First-principles data

Calculations on GeMg4N8Si3 (space group No. 1) (uniaxial strain ε = -1.2% along [010]) with PET-OMAD-S+D3(BJ) (machine-learned potential) yield a cell volume per atom of 10.7 Å³/atom.
Calculations on ZrNi6Al (space group P4/mmm) (+3% biaxial strain in the (110) plane) with PBEsol yield a cell volume per atom of 12.2 Å³/atom.
With r2SCAN, we obtain for Ga3Al2BN6 (space group P3m1) a cell volume per atom of 10.2 Å³/atom.
Experimentally, ZrO (Fm-3m) has a volume of 12.33 Å³/atom (diffraction). Calculations on cubic zirconium monoxide with LAK yield a cell volume per atom of 12.5 Å³/atom.
Calculations on VZr5 (space group No. 12) with HISS yield a cell volume per atom of 22.2 Å³/atom.
With PBEsol, we obtain for Cd6Se3Te4Zn (space group No. 160) a cell volume per atom of 30.6 Å³/atom.
With vdW-DF-cx, we obtain for ordered Si0.75Ge0.25 (space group No. 225) a cell volume per atom of 16.2 Å³/atom.
Calculations on gallium tantalate (GaTaO4) (space group No. 65) (uniaxial strain ε = +2% along [100]) with r2SCAN yield a cell volume per atom of 11.1 Å³/atom.
With r2SCAN, we obtain for MgNb2Si2 (space group P4/mbm) a cell volume per atom of 16.0 Å³/atom.
With r2SCAN, we obtain for HfN3TiW (space group No. 164) a cell volume per atom of 10.4 Å³/atom.
With HSE06, we obtain for GaIr2Ta (space group No. 139) a cell volume per atom of 14.9 Å³/atom.
Calculations on AuBaCaP (space group No. 216) with PET-OMAD-S (machine-learned potential) yield a cell volume per atom of 25.7 Å³/atom.